Computed values

When a 2D sheet of CuInAsCl is calculated with RPBE, the calculated energy band gap is 0.0 eV.
When YHf2Ta [#25] is calculated with PBE, the calculated energy band gap is 0.0 eV.
When rock-salt BaSe [Fm-3m] is calculated with PBE0@PBE, the calculated energy band gap is 3.5 eV. In the lab, it shows a band gap of 3.42 eV (NaCl type, single crystal, 2 K, indirect, X conduction band to Γ valence band).
We ran GW (G0W0@PBE) on SrCaO2 [#123] and found that its calculated energy band gap is 5.3 eV.
When a 2D sheet of LiF2 (lattice parameters set to AgF2 values) is calculated with HSEsol, the calculated energy band gap is 0.0 eV.
When Al8Te3Se3S2 [#6] is calculated with HSE06@PBE, the calculated energy band gap is 1.6 eV.
When Li2BiSbS4 [#51] (at 1 GPa) is calculated with HSE06, the calculated energy band gap is 0.0 eV.
When Mo5B2Si [I4/mcm] (+2.4% biaxial strain in the (001) plane, other dimensions held) is calculated with r2SCAN, the calculated energy band gap is 0.0 eV. In experiments on unstrained Mo5B2Si (I4/mcm), the band gap is 0 eV (a metal, no gap).
We ran RPBE on molybdenum [#194] and found that its calculated energy band gap is 0.0 eV. Experiment gives Mo (Im-3m) a band gap of 0 eV (a metal, no gap).
When AuCu3-type ScIn3 [#221] (lattice parameters set to YIn3 values) is calculated with PBE, the calculated energy band gap is 0.0 eV.
We ran PBE on HfZrO4 [Cmmm] and found that its calculated energy band gap is 3.5 eV.
When PbCdTe2 [R3m] is calculated with HSE06@PBE, the calculated energy band gap is 1.4 eV.